Q: What does GGA-PBEsol give for alpha-GeTe?
A: The GH is 33.26 GPa, the Hill Young's modulus EH is 79.82 GPa, the single-crystal elastic constant C11 is 106.8 GPa, the single-crystal elastic constant C12 is 18.31 GPa and the single-crystal elastic constant C13 is 26.15 GPa.
When it is measured, the shear modulus is 23.4 GPa (ultrasonic pulse-echo time of flight) and the Young's modulus is 50.9 GPa (resonant ultrasound spectroscopy at room temperature).

Q: What does PBE+U give for KBiMnO4 (Pna21, #33)?
A: The cell parameter a is 9.250 Å, the b lattice parameter is 9.393 Å and the lattice constant c is 6.023 Å.

Q: What does GGA-PBE give for CaPbSe2 (P4/mmm, #123) (remark: doubtful)?
A: The εs is 47.0.

Q: What does r²SCAN give for omega-phase Ti?
A: The N(E) within ~0.2 eV of EF is 0.800 states/eV per atom, the average vF is 2.236 10⁵ m/s and the structural energy difference ΔE relative to the hcp phase is -15.98 meV atom⁻¹.

Q: What does rev-vdW-DF2 give for SnMgSTe (R3m, #160) (under biaxial strain of -1% in the (0001) plane) (remark: doubtful: the gap is so narrow that the bands may be crossed or inverted)?
A: The calculated smallest direct gap is 0.857 eV.

Task: estimate the HSE06@PBE result for Bi2O2S (I4/mmm, #139).
Answer: calculated smallest direct gap 2.303 eV

Q: What does PET-MAD-S 1.6+D3(BJ) (machine-learned potential) give for Ba2ZrTiO6 (P4/mmm, #123) (uniaxial strain ε = +1% along [001])?
A: The strain energy per atom is 1.142 meV atom⁻¹ and the applied uniaxial stress (σ > 0 for tension) is 2.637 GPa.

Task: estimate the r²SCAN result for Zn6SnO8 (Fm-3m, #225).
Answer: single-crystal elastic constant C44 83.93 GPa, polycrystalline Poisson's ratio ν (Hill average) 0.324, polycrystalline longitudinal elastic wave velocity vl 6.052 km/s, aggregate shear-wave velocity VS 3.090 km/s and elastic-constant Debye temperature TD 468.5 K

Q: What does GGA-PBEsol give for InCuNiSn (F-43m)?
A: The density is 8.648 g/cm^3, the mean nearest-neighbour (NN) spacing is 2.810 Å, the cell parameter a is 6.489 Å and the avg. NN distance at the In site (8 neighbors) is 2.810 Å.

Q: What does DFT-LDA give for AlNbO4 (Cmmm, #65)?
A: The hole eff. mass (directional harmonic avg.) is 1.601 m₀, the GH is 123.8 GPa, the Hill Young's modulus EH is 316.6 GPa, the polycrystalline Poisson's ratio ν (Hill average) is 0.279 and the polycrystalline longitudinal elastic wave velocity vl is 8.947 km/s.

Q: What does rSCAN give for HfZrN2 (P4/mmm, #123)?
A: The N(E) within ~0.2 eV of EF is 0.304 states/eV per atom and the average vF is 10.26 10⁵ m/s.

Q: What does DFT-LDA give for Ti4HfCN4 (R3m, #160) (under biaxial strain of -2.25% in the (0001) plane)?
A: The strain perpendicular to the (0001) plane is 1.672 %.

Task: estimate the HSE06@PBE result for Ga3AlB2N6 (Cm, #8).
Answer: calculated smallest direct gap 4.125 eV

Q: What does r²SCAN give for Mo5Ge3 (I4/mcm) (+1.6% biaxial strain in the (001) plane)?
A: The cell volume per atom is 15.3 Å³/atom.

Q: What does WC give for ZrWC2 (P-6m2, #187)?
A: The N(E) within ~0.2 eV of EF is 0.174 states/eV per atom and the average vF is 4.822 10⁵ m/s.

Task: estimate the WC result for W3Mo5 (Cmm2, #35) (uniaxial strain ε = +2.4% along [100]).
Answer: N(E) within ~0.2 eV of EF 0.619 states/eV per atom

Q: What does PET-OMat-S (machine-learned potential) give for Hg5S3Se2 (I-4m2, #119) (lattice fixed to that of Cd5S3Se2)?
A: The GH is 15.33 GPa, the Hill Young's modulus EH is 41.97 GPa, the single-crystal elastic constant C11 is 79.82 GPa, the single-crystal elastic constant C12 is 31.83 GPa, the single-crystal elastic constant C13 is 48.09 GPa and the single-crystal elastic constant C33 is 62.94 GPa.

Q: What does GGA-PBEsol give for PtPd3Ge2Si2 (Pm, #6) (+2.25% [100]/[010] shear strain)?
A: The mean nearest-neighbour (NN) spacing is 2.447 Å, the minimum distance from Ge to its nearest neighbors is 2.471 Å and the maximum first-shell Ge–neighbour separation r_max is 2.916 Å.

Q: What does PBE+D3(BJ) give for tetradymite-type Sb2SeTe2 (under biaxial strain of +0.75% in the (0001) plane)?
A: The strain perpendicular to the (0001) plane is -0.839 %.

Task: estimate the PET-OMAD-S (machine-learned potential) result for ZrW5N6 (P-31m, #162) (uniaxial strain ε = +1% along [1-100]).
Answer: strain energy per atom 1.246 meV atom⁻¹ and applied uniaxial stress (σ > 0 for tension) 3.800 GPa

Q: What does PET-OMAD-S (machine-learned potential) give for TiTaGe2Si2 (F222, #22)?
A: The GH is 107.4 GPa, the Hill Young's modulus EH is 259.6 GPa, the polycrystalline Poisson's ratio ν (Hill average) is 0.208, the polycrystalline longitudinal elastic wave velocity vl is 6.035 km/s, the aggregate shear-wave velocity VS is 3.664 km/s and the elastic-constant Debye temperature TD is 490.0 K.

Q: What does PET-OMAD-S+D3(BJ) (machine-learned potential) give for Bi6Te5Se (P3m1) (-3% biaxial strain in the (0001) plane)?
A: The cell volume per atom is 30.2 Å³/atom.

Q: What does GGA-PBE give for SrTiO3 (P4mm)?
A: The cell volume per atom is 12.3 Å³/atom.
Experiment gives SrTiO3 (Pm-3m) a volume of 11.91 Å³/atom (diffraction).

Q: What does Stillinger-Weber (force field) give for wurtzite ZnSe (P63mc) (+3% biaxial strain in the (0001) plane, other dimensions held)?
A: The strain energy per atom is 19.22 meV atom⁻¹ and the average in-plane normal stress (+ tensile, − compressive) is 4.490 GPa.